Computed values

1. ScZr2Zn3 in P4/mmm: DFT (PBEsol) bulk modulus 105 GPa
2. monoclinic Ti₂La₂SiO₉ in C2/m, Mn-for-Ti substitution (MnTi) (site 1 of 2), sublattice concentration 1/4: r²SCAN+rVV10 net spin moment of the cell 3 μB, largest spin moment on one atom 2.589 μB
3. tetradymite-type Sb2SeTe2 in R-3m, Lu substituting for Sb, 1 in 14: r²SCANh (remark: doubtful) computed widest gap near the Fermi level 0.867 eV, computed gap between filled and empty levels 0.867 eV [expt.: undoped Sb2SeTe2 (R-3m): band gap 0.34 eV (296 K, optical transmission)]
4. rhombohedral CoCr₃Nb₂ in R3̄m, Cu-for-Co substitution (CuCo), sublattice concentration 1/4: SevenNet-0 (machine-learned potential) substitution energy 1.00 eV
5. Cd4HfSn3O12 in P-1: r2SCAN meta-GGA energy of formation -1.96 eV per atom
6. triclinic Sn₂Ge₂BSi₇ in P1, intermediate pair: HSE06 hybrid DFT (remark: doubtful: it includes the strain energy of another functional's geometry) interaction energy of the pair (negative for attraction) 0.216 eV
7. BaAuCu in P-6m2, Li substituting for Au, 1 in 8: r2SCAN meta-GGA lattice constant a 4.561 Å, lattice constant c 4.450 Å, mean distance from the doped site to its 3 nearest neighbours 2.659 Å, change in volume per atom 0.708 %
8. tetragonal ZnPd₂Ta in P4/mmm: r2SCAN meta-GGA lattice constant a 2.831 Å, lattice constant c 7.470 Å, density 12.73 g/cm³, mean distance to the nearest neighbour 2.695 Å, shortest distance between two atoms 2.651 Å
9. B3Si in Imma, Fe substituting for Si (site 1 of 2), 1 in 8: r2SCAN meta-GGA substitution energy 2.29 eV
10. tetragonal Pd₂CoFe in I4/mmm, (100)-oriented surface, film 5.6 angstroms in thickness: DFT (PBEsol) work function 4.76 eV
11. tetragonal W₆TaTi in P4/mmm, vanadium-for-Ta substitution, sublattice concentration 1/4: DFT (PBEsol) density of states within about 0.4 eV of the Fermi level 0.584 states/eV per atom
12. trigonal RhNbBaO₆ in P312, (112̄0)-oriented surface, film 10.5 angstroms in thickness: HSE06 hybrid DFT ionization potential 7.09 eV
13. PbFCl-type lanthanum sulfofluoride: HSE06 hybrid DFT computed band gap 2.32 eV [expt.: optical gap 3.0 eV (tetragonal, PbFCl type, diffuse reflectance)]
14. monoclinic NiZr₂Si₂ in C2/m, (010)-oriented surface, film 7.7 angstroms in thickness: PET-OMat-S (machine-learned potential) surface energy 2.21 J/m²
15. monoclinic In₃Se₂S₂ in C2/m, (010)-oriented surface, film 5.8 angstroms in thickness: r2SCAN meta-GGA mean distance to the nearest neighbour 2.572 Å, distance between the film's outermost nuclei 4.337 Å, shortest distance between two atoms 2.463 Å
16. monoclinic Hg₃BeS₂Te₂ in Cm: HSE12+SOC volume 26.8 Å³ per atom